zinc-blende GaP in F-43m, (110) surface, 9.6 Å film by PBEsol+D3(BJ) => valence band maximum below the vacuum level 5.3 eV; vs experiment: ionisation energy 6.01 eV ((110) face)
barium scandium oxide Ba3Sc2O6 in I4/mmm, tetragonal, (101) slab, 4.0 Å thick film by PBEsol => valence band maximum below the vacuum level 4.2 eV
4H-Ge in P63/mmc, (10-10) surface, 6.9 Å film, hydrogen-capped by r2SCAN => valence band maximum below the vacuum level 4.6 eV
MoSTe, nanosheet by HSE06 (remark: doubtful) => valence band maximum below the vacuum level 4.8 eV
wurtzite CdS(11-20), 10.5 Å thick film by PBE+D3 => valence band maximum below the vacuum level 6.1 eV; vs experiment: CdS (P63mc): ionisation energy 7.26 eV (photoemission)
lithium carbide LiC in Immm, orthorhombic, (010) slab, 12.0 Å thick film by r2SCAN => valence band maximum below the vacuum level 6.5 eV
cadmium vanadium oxide Cd2V2O7 in C2/m, monoclinic, (110) slab, 5.4 Å thick film by PBE => valence band maximum below the vacuum level 7.3 eV
ordered Ge0.5Si0.5O2(100) in Pmn2_1, orthorhombic, 7.0 Å thick film by PBEsol => valence band maximum below the vacuum level 6.9 eV
BiSbSTe2 in C2/m, (010) surface, 6.3 Å film by PBE => valence band maximum below the vacuum level 4.6 eV
Mg2CdO3 in I4/mmm, (110) surface, 8.9 Å film by PBEsol => valence band maximum below the vacuum level 4.6 eV
K2PtC2, (11-20) film, about 10 Å thick (on the ordered crystal's own axes) by TPSS => valence band maximum below the vacuum level 2.1 eV
calcium fluoride CaF2, thin film exposing the (111) face, roughly 9 angstroms thick by PBEsol => valence band maximum below the vacuum level 8.0 eV